Simulation summary

Task: estimate the RPBE result for Zn3CdS3Se in Amm2 (remark: doubtful: it includes the strain energy of another functional's geometry).
Answer: energy of formation -0.67 eV per atom

Q: What does LDA give for LiFeVO4 in Cmcm (remark: doubtful: it includes the strain energy of another functional's geometry)?
A: The energy of formation is -2.37 eV per atom.

Q: What does SevenNet-l3i5 (machine-learned potential) give for Y2TaNbO8 in C222?
A: The energy of formation is -3.09 eV per atom.

Q: What does PET-OMat-S+D3(BJ) (machine-learned potential) give for an isolated sheet of In2Sb2S3Te3 in #8 (number of layers: 1)?
A: The energy of formation is -0.30 eV per atom.

Q: What does MACE-MPA-0 (machine-learned potential) give for Na2LiGa3S3Se3 in P31m?
A: The energy of formation is -0.77 eV per atom.

Q: What does MACE-MPA-0 (machine-learned potential) give for WMoTe4 in Pmn21 (remark: doubtful: it includes the strain energy of another functional's geometry)?
A: The energy of formation is -0.18 eV per atom.

Task: estimate the LDA result for Ba2Ca5 in #12 (remark: doubtful: it includes the strain energy of another functional's geometry).
Answer: energy of formation 0.06 eV per atom

Q: What does PBE give for BaSr3Ag8As8 in #139?
A: The energy of formation is -0.47 eV per atom.

Task: estimate the r2SCAN+rVV10 result for Sn3Ge5 in #215.
Answer: energy of formation 0.04 eV per atom

Task: estimate the PBE result for an isolated sheet of SnGeTe3Se.
Answer: energy of formation -0.01 eV per atom

Q: What does PET-MAD-S 1.6 (machine-learned potential) give for Y4As2Se3 in #187?
A: The energy of formation is -1.68 eV per atom.

Experiment gives MgCuAl2 (Cmcm) a formation enthalpy of -63.22 kJ/mol.
Q: What does PBE+D3 give for S-phase MgCuAl2?
A: The energy of formation is -0.17 eV per atom.